Computed values

Within CHGNet 0.3.0 (machine-learned potential), RuBiO3 (space group R3c) (at 5 GPa) is found to have an incompressibility of 187 GPa. Within vdW-DF2, NbTaS2Se2 (space group P3m1) (remark: doubtful: it includes the strain energy of another functional's geometry) is found to have a ΔHf of -0.89 eV/atom. Within GFN1-xTB (tight binding), Ge11Sn (space group P3m1) is found to have a G_Hill of 28.22 GPa, an isotropic Young's modulus in the Voigt–Reuss–Hill (VRH) scheme of 74.30 GPa, an elastic stiffness constant C11 of 104.7 GPa, an elastic stiffness constant C12 of 50.20 GPa, an elastic stiffness constant C13 of 45.08 GPa and an elastic stiffness constant C33 of 117.7 GPa. AlGa2Sc3N6 (space group Cm) (at 12 GPa) was studied in PBE, where its average volume per atom equals 11.7 Å3/atom. Within LDA, NiCoN2Cl2 (space group Amm2) (remark: not the ground state) is found to have a calculated energy band gap of 0.00 eV. In6As5Sb (space group Pm) (+4.5% shear strain between [010] and [100]) was studied in r2SCAN (remark: doubtful: the k-mesh, or the interpolation on it, may be too coarse), where its average nearest-neighbor distance equals 2.652 Å, its minimum distance from In to its nearest neighbors equals 2.628 Å and its distance from In to its farthest first-shell neighbor equals 2.806 Å. MgCd3Se4 (space group P-43m) was studied in PBEsol (remark: without LO-TO splitting), where its highest-frequency Γ mode without LO–TO splitting equals 275 1/cm. monoclinic TaLaO4 (+1.5% uniaxial strain along [100]) was studied in PBEsol, where its a-axis length equals 7.742 Å, its b equals 5.513 Å, its unit-cell edge length c equals 7.774 Å, its mass density equals 7.837 g/cm^3, its average nearest-neighbor distance equals 2.035 Å and its minimum distance from O to its nearest neighbors equals 1.930 Å. Experiment gives TaLaO4 (monoclinic P21/c) a = 7.63, b = 5.579, c = 7.822 Å (ceramic, 303 K, powder diffraction, on the paper's own axes).